Computed values

At the GGA-PBEsol level, Ga$_2$Te$_5$ (I4/m) (sheared by +3.6% between the [001] and [110] axes) (remark: without LO-TO splitting) shows a highest optical phonon frequency at Γ of 227 cm⁻¹.

In the lab, AgGaS2 (I-42d) shows a volume of 21.30 Å³/atom (diffraction). At the PBEsol+D3(BJ) level, chalcopyrite AgGaS$_2$ shows a mean atomic volume of 20.3 Å³/atom.

According to HSE, Zr6IrPd (I4/mmm) has a calculated E$_g$ of 0.00 eV.

At the HSE level, Ga$_5$P$_4$Sb (Imm2) (ε$_{biax}$ = +1% in the (100) plane) shows a calculated smallest valence-to-conduction band gap at the same k-point of 1.306 eV, a strain energy per atom of 2.391 meV/atom and an average of the two in-plane principal stresses (tension taken as positive) of 1.726 GPa.

Experimentally, unstrained LaFeO3 (Pnma) has a volume of 12.14 Å³/atom (275 K, diffraction). According to r²SCAN, rhombohedral LaFeO$_3$ (ε_[0001] = -3%, uniaxial) has a mean atomic volume of 12.0 Å³/atom.

According to HSEsol, Zr$_4$AuZn$_3$ (P4/mmm) has a density of states within about 0.2 eV of the Fermi energy of 0.461 states/eV per atom.

At the r²SCAN level, InGa$_3$Sb$_4$ (P$\bar{4}$m2) (remark: without LO-TO splitting) shows a highest optical phonon frequency at Γ of 219 cm⁻¹.

At the MACE-MPA-0+D3(BJ) (machine-learned potential) level, AlAsGeSe (P3m1) shows a formation energy of -0.33 eV per atom.